Computed values

ordered In₀.₅Al₁.₅O₃ (R3, rhombohedral), N_O (4-fold site), 16.7% N
functional: GGA-PBE
total spin moment per cell: 1 μ_B
largest on-site spin moment: 0.572 μ_B

CaZnPI (R3m, rhombohedral), neutral V_P, 28-atom cell
functional: LDA
remark: doubtful
total spin moment per cell: 0.313 μ_B
largest on-site spin moment: 0.046 μ_B

zircon-type YPO₄, (110) slab, 9.7 Å film
functional: r²SCAN+rVV10
surface energy per unit area: 1.24 J/m^2

Hf₂ZrTi₄N₇ (I4mm, tetragonal)
functional: r²SCAN
remark: doubtful: it includes the strain energy of another functional's geometry
enthalpy of formation: -1.94 eV atom⁻¹

ordered InTe₀.₅Se₀.₅ (R3m, rhombohedral), under -4.5% of biaxial strain in the (0001) plane (on the ordered crystal's own axes)
functional: PBE+D3(BJ)
calculated max. energy gap near EF: 0.618 eV
calculated energy of the lowest unoccupied state relative to the highest occupied state: 0.618 eV

TiAl2 (Cmmm), (100) surface, 5.9 Å film
functional: GGA-PBE
E_vac − EF: 3.89 eV

ZrTiN (Cmmm), (010) surface, 7.7 Å film
functional: GGA-PBE
surface energy per unit area: 2.39 J/m^2

HfTa₂Ge₂Si₄, thin film exposing the (001) face, about 13 Å thick (on the ordered crystal's own axes), with Ga for the outermost Si
functional: GGA-PBEsol
density of states within about 0.2 eV of the Fermi energy: 0.442 states/eV per atom

TiSnS₄ (P2/m, monoclinic), Nb_Ti, 1 in 4
functional: r²SCAN
remark: doubtful: it includes the strain energy of another functional's geometry
ΔE_sub: 0.73 eV

IrCuAl2 (Cmme), (110) surface, 8.7 Å film
functional: r²SCAN
surface energy per unit area: 1.77 J/m^2

CoNiSi4 (Pmmn), (100) surface, 3.8 Å film
functional: GGA-PBEsol
mean NN distance: 2.282 Å
vertical distance between the film's topmost and bottommost nuclei: 2.063 Å
shortest interatomic distance: 2.271 Å

HfNbC₂ (R-3m, rhombohedral), (10-10) slab, 5.5 Å film
functional: GGA-PBEsol
density of states within about 0.2 eV of the Fermi energy: 0.573 states/eV per atom

In₇GaAsSb₇ (P1, triclinic)
functional: GGA-PBEsol
unit cell dimension a: 4.535 Å
length of lattice vector b: 7.873 Å
lattice parameter c: 15.01 Å

ReMoS2Se2 (C2/m)
functional: optB86b-vdW
calculated energy band gap: 0.00 eV

ordered Li₃Sb₀.₅As₀.₅ (R-3m, rhombohedral), neutral V_Sb, 32-atom cell
functional: LDA
remark: doubtful: the moment doesn't fit the electron count, so bands are partly filled on this k-mesh
total spin moment per cell: 0.777 μ_B
largest on-site spin moment: 0.019 μ_B

inverse spinel Fe₃O₄, Co_Fe (4-fold site), 1 in 12
functional: GGA-PBEsol
density of states within about 0.4 eV of the Fermi energy: 0.605 states/eV per atom
spin polarization near the Fermi level: -39.77 %
total spin moment per cell: 16.27 μ_B
largest on-site spin moment: 3.417 μ_B

rhombohedral B₁₃C₂, neutral V_B (next to 2 C), 30-atom cell, C-rich
functional: r²SCAN
ΔEf: 0.74 eV

Janus PtSSe
functional: rev-vdW-DF2
mean atomic volume: 19.6 A^3/atom

NaAgO₂ (C2/m, monoclinic), (100) slab, 8.4 Å film
functional: GGA-PBEsol
surface energy per unit area: 0.25 J/m^2

Ge₂WCrTe₆ (R3, rhombohedral), atomically thin sheet, 1 layer
functional: PBE+D3(BJ)
enthalpy of formation: 0.16 eV atom⁻¹

α-MoO₃
functional: GGA-PBE
calculated direct band gap: 2.568 eV
experimental value: MoO3 (orthorhombic alpha-MoO3, Pnma): smallest direct gap = 3.2 eV (nanostructure, diffuse reflectance spectroscopy)

D023 ZrAl3 (I4/mmm), (100) surface, 4.0 Å film
functional: GGA-PBEsol
density of states within about 0.2 eV of the Fermi energy: 0.684 states/eV per atom

Li₃Ti₈O₁₆ (P-4m2, tetragonal), neutral V_O (site 2 of 4), 27-atom cell, from the pure elements
functional: GGA-PBEsol
ΔEf: 5.80 eV

Cs₄NaLi₃Si₂O₈ (P1, triclinic)
functional: MACE-MPA-0 (machine-learned potential)
arithmetic mean of the Voigt and Reuss shear moduli: 15.59 GPa
E_VRH: 40.59 GPa
highest phonon frequency at q = 0 for the cell used in the calculation: 909.7 cm^-1
formation energy referenced to the P-1 phases of Cs₂Li₂SiO₄ and Cs₂Na₂SiO₄: 14.85 meV atom⁻¹
VRH Poisson's ratio: 0.302
longitudinal wave velocity of the polycrystalline aggregate: 3.706 km s⁻¹